Calculated properties

stannite-type Cu₂FeGeS₄, +1.6% strain along [001], no Poisson relaxation; DFT (PBE) (remark: not the ground state); density of states within about 0.2 eV of the Fermi level: 0.242 states/eV per atom; spin polarisation near the Fermi level: -56.61 %; largest spin moment on one atom: 3.018 μB; energy relative to the unstrained cell: 1.463 meV/atom; uniaxial stress, positive in tension: 1.551 GPa [observed: Cu2FeGeS4 (I-42m): ordered moment 3.5 μB (for Fe, give or take 0.3, at 4.2 K, by neutron diffraction, on a powder)]
Ga₃PAs₂ [Imm2, no. 44]; SevenNet-l3i5 (machine-learned potential); formation energy: -0.38 eV/atom
cesium molybdenum cadmium fluoride Cs₂MoCdF₆ [Fm-3m, no. 225]; MACE-MPA-0 (machine-learned potential) (remark: without LO-TO splitting); highest zone-center phonon: 400 cm-1
cubic lead titanate [Pm-3m, no. 221], optimized from Pm-3m input geometry; DFT (PBEsol); energy relative to the P4mm structure: 15.90 meV/atom
BaSrZr2O6 [I-42m]; SCAN (remark: doubtful); hole mass (harmonic mean over directions): 2.324 m_e
Al3P2As [P3m1], +0.8% biaxial strain in the (0001) plane; SCAN; electron effective mass: 0.33 m_e
CaMgAsI [Pmm2, no. 25], +1% (001) biaxial strain; DFT (PBEsol); lowest optical phonon at the zone centre (negative if imaginary): 36.91 cm⁻¹; mean electronic relative permittivity: 5.494; long-wavelength refractive index (mean over directions): 2.344
ordered In₀.₅GaAl₀.₅O₃ [R3, no. 146]; SevenNet-l3i5 (machine-learned potential); lowest optical phonon at the zone centre (negative if imaginary): 141.8 cm⁻¹